| formula | symmetry | system | method | remark | volume [Å³/atom] | lab value |
|---|---|---|---|---|---|---|
| SrMgAg5 | I-4m2, #119 | (001) biaxial strain, ε = -1% | DFT-r2SCAN | - | 20.4 | - |
| ReTe2Cl12 | P-1 | +2.4% uniaxial strain along [001] | r²SCAN+rVV10 | - | 27.1 | unstrained ReTe2Cl12 (R-3): volume = 28.20 Å³/atom (diffraction) |
| Sc4S2TeSeCl4 | Cm | - | r²SCAN+D3(BJ) | - | 24.9 | - |
| In2NBi | P3m1 | - | SevenNet-l3i5 (machine-learned potential) | - | 24.3 | - |
| carbon diselenide | R-3c, #167 | pressurized to 1 GPa | HSE06+D3 | - | 28.5 | - |
| Ta7Fe | Im-3m, #229 | - | DFT-HSE06 | - | 17.1 | - |
| germanium | C2/m, #12 | - | vdW-DF2 | - | 28.9 | Ge (Fd-3m): volume = 22.63 Å³/atom (298 K, diffraction) |
| Ni3Au | P63/mmc | - | r²SCAN+rVV10 | - | 12.2 | - |
| Fe3Pt12Cu | P4/mmm, #123 | - | SevenNet-0 (machine-learned potential) | not the ground state | 14.6 | - |
| tellurium trioxide | P6322, #182 | - | PET-MAD-S 1.6+D3(BJ) (machine-learned potential) | - | 11.0 | TeO3 (R-3c): volume = 11.27 Å³/atom (diffraction) |
| Ag3Au3O4 | R-3m | +2.4% uniaxial strain along [0001] | DFT-r2SCAN | - | 16.8 | - |
| BiSbSe3 | P21/m, #11 | - | DFT-r2SCAN | - | 30.7 | - |
| La2FeZnO6 | R-3 | - | PET-OMat-S (machine-learned potential) | - | 12.4 | - |
| Ba2Au6In | Fm-3m, #225 | - | DFT-PBEsol | - | 24.6 | - |
| Mg2HgBeTe4 | P3m1 | - | SevenNet-0 (machine-learned potential) | - | 31.8 | - |
| ordered PbTe0.5S0.5 | P4/mmm, #123 | - | PET-OMat-S (machine-learned potential) | - | 31.5 | - |
| Ni4Pd3In3 | P2/m, #10 | - | MACE-MPA-0 (machine-learned potential) | - | 16.5 | - |
| Y2AuPd3 | P4mm | - | DFT-r2SCAN | - | 19.5 | - |
| TaWAs2 | Imm2 | - | DFT-HSE06 | - | 16.5 | - |
| Fe4AuGeC2 | P-6m2, #187 | - | DFT-PBEsol | - | 10.7 | - |
| C14H24Ge2 | C2/m | at 1 GPa | HSE06+D3 | - | 9.3 | - |
| CdI2-type tin diselenide | - | (10-10) biaxial strain, ε = +1.5% | r²SCAN+D3(BJ) | - | 26.9 | unstrained SnSe2 (P-3m1): volume = 25.73 Å³/atom (diffraction) |
| Mg4Rh2NiAu | R-3m, #166 | - | DFT-PBEsol | - | 14.8 | - |
| monoclinic BaBiO3 | C2/m | at 12 GPa | PET-OMat-S (machine-learned potential) | - | 15.7 | BaBiO3 (C2/m) at ambient pressure: volume = 16.35 Å³/atom (diffraction) |
| ferruccite (sodium fluoroborate) | Cmcm, #63 | - | DFT (LDA) | - | 11.0 | volume = 12.11 Å³/atom (diffraction) |
| Ta5Cr4Mo | P4/mmm | - | PET-OMat-S (machine-learned potential) | - | 15.3 | - |
| BaAg2As2 | I4/mmm, #139 | -0.8% [001] uniaxial strain | DFT-r2SCAN | - | 23.5 | unstrained BaAg2As2 (I4/mmm): volume = 23.02 Å³/atom (295 K, diffraction) |
| Co6PtNi2 | P-3m1 | - | PET-OMat-S (machine-learned potential) | - | 11.6 | - |
| C18H10F3NO6S4 | P-1, #2 | pressurized to 2 GPa | HSE06+D3(BJ) | doubtful: the cell isn't fully relaxed | 10.4 | C18H10F3NO6S4 (P-1) at ambient pressure: volume = 11.74 Å³/atom (300 K, diffraction) |
| Ni5CuGa4 | P4/mmm, #123 | (001) biaxial strain, ε = -0.8% | DFT-PBEsol | - | 11.6 | - |
| KBaP | F-43m, #216 | - | DFT-r2SCAN | - | 37.1 | - |
| tin carbide | R3m, #160 | - | r²SCAN50 | - | 15.4 | - |